First-principles data

Within DFT (r2SCAN), O$_8$V$_2$Zn$_3$ in P$\bar{1}$ (under 15 GPa) is found to have a calculated smallest direct gap of 2.469 eV. As measured, O8V2Zn3 (Cmce) at ambient pressure has a band gap of 2.96 eV (powder, UV-vis absorption edge with integrating sphere).
In4NSb3 in R3m was studied in DFT (PBEsol) (remark: without LO-TO splitting), where its top optical phonon equals 492 cm⁻¹.
AgBC$_4$N$_4$ in P$\bar{4}$3m (ε = +2.25% along [111], all other strain components zero) was studied in DFT (r2SCAN) (remark: without LO-TO splitting), where its top optical phonon equals 2314 cm⁻¹.
Within vdW-DF-cx, MoO$_8$V$_2$ in Cmm2 (ε = +2% along [100], all other strain components zero) is found to have a calculated band gap of 0.90 eV.
Ti3Se in Cmcm was studied in r2SCAN+rVV10, where its energy of formation equals -0.74 eV per atom.
Within PET-MAD-S 1.6 (machine-learned potential), F$_6$HfInNa in P312 is found to have an elastic constant C44 of 9.97 GPa, a Poisson's ratio (Hill average) of 0.344, a longitudinal speed of sound in a polycrystal of 2.932 km/s, a transverse speed of sound in a polycrystal of 1.431 km/s and an elastic Debye temperature of 181.4 K.
Within WC, Ba$_2$HfO$_6$Pt in Fm$\bar{3}$m is found to have a calculated band gap of 1.64 eV.
Ga$_4$HfW in F$\bar{4}$3m was studied in DFT (r2SCAN), where its volume equals 15.6 Å³ per atom.
Within hybrid DFT (HSE06), La2YO3 in P-3m1 (+1.2% biaxial strain in the (0001) plane) is found to have a volume of 15.9 Å³ per atom.
Within PBEsol+SOC, AgPd$_2$Pt in P4/mmm is found to have a density of states within about 0.2 eV of the Fermi level of 1.254 states/eV per atom and a mean Fermi velocity of 2.609 10⁵ m/s.
Within BLYP, InLa$_2$NSr in P4/mmm is found to have a volume of 29.4 Å³ per atom.
GeHgRb$_2$Se$_4$ in I$\bar{4}$2m (-1.5% (100) biaxial strain) was studied in DFT (LDA), where its calculated band gap equals 1.44 eV.
BaLaO$_6$Zr$_2$ in P4/mmm was studied in DFT (r2SCAN), where its volume equals 14.6 Å³ per atom.
Within DFT (PBEsol), RuY$_2$Zn$_2$ in I4/mmm is found to have a shear modulus (Hill average) of 35.35 GPa, a Young's modulus (Hill average) of 93.02 GPa, an elastic constant C11 of 149.0 GPa, an elastic constant C12 of 50.59 GPa, an elastic constant C13 of 61.63 GPa and an elastic constant C33 of 114.8 GPa.
Within HISS+SOC, AuMg$_4$Pd$_2$Rh in R$\bar{3}$m (under uniaxial strain of +1% in the [0001] direction) is found to have a calculated band gap of 0.00 eV.
Sn3PtO8 in Immm was studied in WC, where its energy of mixing from PtO2 and SnO2 in the Pnnm structure equals 26.27 meV/atom.
ordered Sr$_{0.25}$Ca$_{0.75}$O in Pm$\bar{3}$m (+3% biaxial strain in (001), no Poisson relaxation) was studied in r2SCAN+D3(BJ)-ATM (remark: without LO-TO splitting), where its top optical phonon equals 408 cm⁻¹.
Within DFT (r2SCAN), Au$_2$TiZn in P4/mmm (remark: doubtful) is found to have a Drude plasma energy (along c) of 5.355 eV.
ordered FeSn$_{0.5}$Ge$_{0.5}$ in Fm$\bar{3}$m (with the lattice vectors of Fe$_2$AlGe) was studied in WC, where its density of states within about 0.2 eV of the Fermi level equals 0.567 states/eV per atom, its mean Fermi velocity equals 1.834 10⁵ m/s and its largest spin moment on one atom equals 0.000 μB.
Within hybrid DFT (HSE06), K$_6$OTe$_2$ in Fm$\bar{3}$m is found to have a density of 2.708 g/cm³, a mean distance to the nearest neighbour of 2.789 Å, a lattice constant a of 10.74 Å and a mean distance from the K site to its first shell of neighbours of 2.499 Å.
rock-salt TiC in Fm-3m (-0.75% uniaxial strain along [001]) was studied in GFN1-xTB (tight binding), where its volume equals 9.8 Å³ per atom. In experiments on unstrained TiC (Fm-3m), the volume is 10.13 Å³/atom (diffraction).
Within DFT (PBEsol), BeAg2PbSe4 in I-4 (lattice parameters set to BeAg2GeSe4 values) is found to have a lowest optical phonon at the zone centre (negative if imaginary) of -25.87 cm⁻¹.
Within DFT (PBEsol), AlBiCaO in P6$_3$mc is found to have an energy of formation of -1.51 eV per atom.
CCoPdY$_2$ in P4/mmm was studied in rSCAN, where its density of states within about 0.2 eV of the Fermi level equals 0.451 states/eV per atom.
Mg$_2$N$_4$SiSn in I$\bar{4}$ was studied in DFT (PBEsol), where its elastic Debye temperature equals 608.5 K.
Within DFT (PBEsol), Ba2InAl3 in Cm is found to have a mean distance from the Al site to its 4 nearest neighbours of 2.850 Å.
Within rVV10, PtS$_6$SnTa in Cm is found to have a bulk modulus of 36 GPa.
AgPd$_2$Sn$_2$ in P$\bar{3}$m1 was studied in HISS+SOC, where its calculated band gap equals 0.00 eV.
Al$_5$TaTiZr in P4/mmm was studied in hybrid DFT (HSE06) (remark: without LO-TO splitting), where its top optical phonon equals 314 cm⁻¹.
Within DFT (r2SCAN), BN$_2$Sc in P2/m is found to have an energy of formation of -0.57 eV per atom.
Within rVV10, SnGeTe3 in R-3 is found to have a density of states within about 0.2 eV of the Fermi level of 0.493 states/eV per atom.
AsF$_6$NiRb in P3 was studied in hybrid DFT (HSE06) (remark: without LO-TO splitting), where its top optical phonon equals 522 cm⁻¹.